DFT results

KNa3Cu4Mo4N8 (space group I-4m2) by PBE => mass density 4.600 g/cm³, average nearest-neighbor distance ⟨d_NN⟩ 2.145 Å, lattice parameter a 7.269 Å, unit-cell parameter c 11.72 Å, average distance d_avg from K to the 6 nearest atoms 2.876 Å, average distance d_avg from Na to the 6 nearest atoms 2.734 Å
2H-germanium, (10-10)-oriented surface, 10.4 Å film, hydrogen-capped by HSE06 => EA 3.28 eV
eta2-AlCu, (100)-oriented surface, 5.9 Å film by PBE => E_vac − E_F 4.15 eV
dicopper oxide (space group Pn-3m), (111)-oriented surface, 9.8 Å film by PBEsol+U => EA 4.30 eV; vs measured: Cu2O (cuprite, Pn-3m): electron affinity 3.2 eV
CoPtNiAl3 (space group C2/m) by r²SCAN => average DOS within approximately ±0.4 eV of the Fermi level 0.314 states/eV per atom, spin polarization ratio near the Fermi energy -20.05 %, max. atomic spin moment m_s 1.310 μ_B
InGaAl2O6 (space group R3), neutral V_In, 40-atom cell by PBE => average outward relaxation of the first-neighbor shell around the defect 0.091 Å, maximum host-atom displacement Δr_max 0.249 Å
HfSnO4 (space group Cmmm), (010)-oriented surface, 13.6 Å film by LDA => ionisation energy 7.65 eV
cubic aluminum arsenide, (110)-oriented surface, 10.1 Å film by PBE => ionisation energy 5.32 eV; vs measured: AlAs (F-43m): ionisation energy 6 eV
Ga3PAs2 (space group Imm2), (010)-oriented surface, 12.0 Å film by PBE => γ_surf 0.57 J/m^2
WC-type niobium mononitride (space group P-6m2), (11-20)-oriented surface, 10.3 Å film by r2SCAN+SOC (remark: doubtful: it includes the strain energy of another functional's geometry) => γ_surf 3.19 J/m^2
Y3ScO6 (space group R3) by AM05 => mean atomic volume 13.6 A^3/atom
GaAlN2 (space group R3m), (11-20)-oriented surface, 7.8 Å film by PBEsol => γ_surf 2.18 J/m^2
Si7C (space group Amm2) by PW91 => average DOS within approximately ±0.4 eV of the Fermi level 0.110 states/eV per atom
Cd4S3O (space group P-43m) by SevenNet-l3i5 (machine-learned potential) => incompressibility 60 GPa
Ba2ZrSnO6 (space group Fm-3m) by rigid-ion Morse (force field) => mean atomic volume 14.4 A^3/atom
WMoS4 (space group Pmma), atomically thin sheet, 1 layer by WC => calculated VBM–CBM gap 1.77 eV; vs measured: WMoS4 (alloy, P63/mmc): optical gap 1.87 eV (1 layer, reflectance contrast at room temperature)
NaLiSc2F8 (space group P2/m) by PBE => formation energy per atom -3.50 eV per atom
Sr2Co2O5 (space group P4/mmm) by PBE (remark: doubtful) => average DOS within approximately ±0.4 eV of the Fermi level 0.539 states/eV per atom, spin polarization ratio near the Fermi energy -82.22 %
Al2SeS (space group P3m1), atomically thin sheet, 4 layers by PBE+D3(BJ) => average nearest-neighbor distance ⟨d_NN⟩ 2.382 Å, thickness t measured between outermost atomic centres 28.69 Å, average interlayer distance d 7.928 Å
matlockite-type SrFCl (space group P4/nmm), O_F, 25% O by vdW-DF-C09 => cell spin magnetic moment 1 μ_B, max. atomic spin moment m_s 0.750 μ_B
NbW2ZrSi4 (space group Pm) by r²SCAN => average DOS within approximately ±0.4 eV of the Fermi level 0.491 states/eV per atom
CaGa2 (space group P63/mmc) by LDA => average DOS within approximately ±0.2 eV of the Fermi level 0.129 states/eV per atom
zirconium(IV) sulfide, atomically thin sheet, under -0.75% of biaxial strain in its plane by PBEsol => lattice parameter a 3.606 Å, thickness t measured between outermost atomic centres 2.923 Å
LiGdSe2 (space group R-3m), neutral V_Li, 28-atom cell, from the pure elements by PET-OMat-S (machine-learned potential) => E_f 2.64 eV
BeZnO2 (space group I-42d), Bi_Zn, 1 in 8 by PBEsol (remark: doubtful) => energy of substitution 4.49 eV
ScGeBiTe4 (space group R3m), sheet, 1 layer by LDA => cleaving energy 0.35 J/m^2
BeZn2SSe2 (space group P3m1), (11-20)-oriented surface, 3.8 Å film by r²SCAN => average nearest-neighbor distance ⟨d_NN⟩ 2.199 Å, slab thickness between the outermost nuclei 2.554 Å, separation of the closest pair of atoms 2.004 Å
L11 NiCu by revPBE => Fermi velocity averaged over the Fermi surface 3.348 10⁵ m/s
ZnSiSe3 (space group R3c), (11-20) surface, 9.7 Å film by PBE (remark: doubtful: the cells may differ in a second way, such as a distortion that only some of them made, so their differences needn't come from the stated change) => ionisation energy 5.59 eV
LaCu2Ge2 (space group I4/mmm), Al substituting for Ge, 25% Al by PBE => average DOS within approximately ±0.4 eV of the Fermi level 0.356 states/eV per atom
Ca2Y2CAs2 (space group P-6m2) by r²SCAN (remark: doubtful: the average over energy may be far from the value at the Fermi level itself, and can even change the other way) => average DOS within approximately ±0.4 eV of the Fermi level 0.098 states/eV per atom
zinc blende magnesium telluride, (110)-oriented surface, 20.7 Å film by rSCAN => ionisation energy 6.17 eV